Calculated properties

According to DFT (PBEsol), Ba₅P₂OSe (P4/mmm) (remark: without LO-TO splitting) has a highest phonon wavenumber at q = 0 (without LO–TO splitting) of 297 cm-1.
According to PET-OMat-S (machine-learned potential), InAgS (R-3m) (remark: without LO-TO splitting) has a highest phonon wavenumber at q = 0 (without LO–TO splitting) of 331 cm-1.
According to HSE06+D3, COS (R3m) (at 3 GPa) (remark: without LO-TO splitting) has a highest phonon wavenumber at q = 0 (without LO–TO splitting) of 2094 cm-1. In the lab, COS (R3m) shows a highest zone-centre phonon of 2004 cm⁻¹ (film, 65 K, infrared transmission at normal incidence).
According to SevenNet-0 (machine-learned potential), CaCoSb₂ (P4/nmm) (remark: without LO-TO splitting) has a highest phonon wavenumber at q = 0 (without LO–TO splitting) of 173 cm-1.
At the PET-OMat-S (machine-learned potential) level, TiBi2FeO6 (R-3) (remark: without LO-TO splitting) shows a highest phonon wavenumber at q = 0 (without LO–TO splitting) of 644 cm-1.
According to PET-OMAD-S (machine-learned potential), ZnSc3AsTe4 (P1) (remark: without LO-TO splitting) has a highest phonon wavenumber at q = 0 (without LO–TO splitting) of 273 cm-1.
At the PET-OMat-S (machine-learned potential) level, Co3CuO (Pm-3m) (remark: without LO-TO splitting) shows a highest phonon wavenumber at q = 0 (without LO–TO splitting) of 477 cm-1.
According to PET-MAD-S 1.6 (machine-learned potential), Nb₄Cu₃ (P6/mmm) (remark: without LO-TO splitting) has a highest phonon wavenumber at q = 0 (without LO–TO splitting) of 301 cm-1.
According to PET-OMat-S (machine-learned potential), Sr2PdI (P21/m) (remark: without LO-TO splitting) has a highest phonon wavenumber at q = 0 (without LO–TO splitting) of 132 cm-1.
According to Stillinger-Weber (force field), Cd₇ZnS₆Se₂ (P3m1) (remark: without LO-TO splitting) has a highest phonon wavenumber at q = 0 (without LO–TO splitting) of 421 cm-1.
At the r2SCAN meta-GGA level, Hg₂Zn₄SeTe₅ (P3m1) (remark: without LO-TO splitting) shows a highest phonon wavenumber at q = 0 (without LO–TO splitting) of 219 cm-1.
At the PET-MAD-S 1.6+D3(BJ) (machine-learned potential) level, SbN₂F₅ (Immm) (remark: without LO-TO splitting) shows a highest phonon wavenumber at q = 0 (without LO–TO splitting) of 2422 cm-1.
According to SevenNet-l3i5+D3(BJ) (machine-learned potential), Cd₄GeSiO₈ (P2/m) (remark: without LO-TO splitting) has a highest phonon wavenumber at q = 0 (without LO–TO splitting) of 720 cm-1.
At the DFT (PBEsol) level, cubic inverse perovskite Sr₃SiO (remark: without LO-TO splitting) shows a highest phonon wavenumber at q = 0 (without LO–TO splitting) of 286 cm-1.
At the SevenNet-l3i5+D3(BJ) (machine-learned potential) level, K₂MoOCl₅ (potassium oxopentachloromolybdate(V)) (I4mm) (remark: without LO-TO splitting) shows a highest phonon wavenumber at q = 0 (without LO–TO splitting) of 941 cm-1.
At the PET-OMat-S (machine-learned potential) level, LuNiIn₂ (Cmcm) (remark: without LO-TO splitting) shows a highest phonon wavenumber at q = 0 (without LO–TO splitting) of 197 cm-1.
According to EAM (force field), Ti7Co (Pm-3) (remark: without LO-TO splitting) has a highest phonon wavenumber at q = 0 (without LO–TO splitting) of 414 cm-1.
At the PET-OMat-S+D3(BJ) (machine-learned potential) level, Na₂Sb₂TeSe₃ (P1) (remark: without LO-TO splitting) shows a highest phonon wavenumber at q = 0 (without LO–TO splitting) of 211 cm-1.
According to SevenNet-l3i5 (machine-learned potential), Tl₂TiFCl₄ (P4/mmm) (remark: without LO-TO splitting) has a highest phonon wavenumber at q = 0 (without LO–TO splitting) of 408 cm-1.
According to PBEsol+D3(BJ), SrGa2 (P6/mmm) (+3% uniaxial strain along [1-100]) (remark: without LO-TO splitting) has a highest phonon wavenumber at q = 0 (without LO–TO splitting) of 231 cm-1.
At the PET-OMAD-S+D3(BJ) (machine-learned potential) level, Al8N7As (Fmm2) (remark: without LO-TO splitting) shows a highest phonon wavenumber at q = 0 (without LO–TO splitting) of 719 cm-1.
According to DFT (PBEsol), Pd₅Pt (P6̄2m) (remark: without LO-TO splitting) has a highest phonon wavenumber at q = 0 (without LO–TO splitting) of 220 cm-1.
At the DFT (PBEsol) level, MgTi₂C (R3̄m) (remark: without LO-TO splitting) shows a highest phonon wavenumber at q = 0 (without LO–TO splitting) of 655 cm-1.
According to DFT (PBEsol), HgZn₃Se₃Te (P3m1) (remark: without LO-TO splitting) has a highest phonon wavenumber at q = 0 (without LO–TO splitting) of 221 cm-1.